Computed values

Task: estimate the SevenNet-l3i5 (machine-learned potential) result for hexagonal BaNbO3 (space group P63/mmc).
Answer: volume per atom 14.8 Å^3/atom
Experiment gives BaNbO3 (Pm-3m) a volume of 13.18 Å³/atom (diffraction).

Q: What does DFT (PBEsol) give for trigonal YGeTaO6 (space group P312) (-2% biaxial strain in the (0001) plane)?
A: The volume per atom is 11.9 Å^3/atom.

Task: estimate the LDA+U result for trigonal LiNiO6I (space group P312).
Answer: volume per atom 10.5 Å^3/atom

Q: What does PET-OMat-S (machine-learned potential) give for chalcopyrite cadmium tin diphosphide (-2% biaxial strain in the (100) plane)?
A: The volume per atom is 25.7 Å^3/atom.

Q: What does rVV10 give for monoclinic C2N4O4Te3 (space group C2/c)?
A: The volume per atom is 17.3 Å^3/atom.

Q: What does r2SCAN+rVV10 give for monoclinic ZrTiSSe3 (space group Pm)?
A: The volume per atom is 23.2 Å^3/atom.

Task: estimate the DFT (r2SCAN) result for tetragonal LaPb (space group I41/amd).
Answer: volume per atom 32.3 Å^3/atom

Task: estimate the DFT (r2SCAN) result for monoclinic CsAg2AuS2 (space group C2/c).
Answer: volume per atom 30.7 Å^3/atom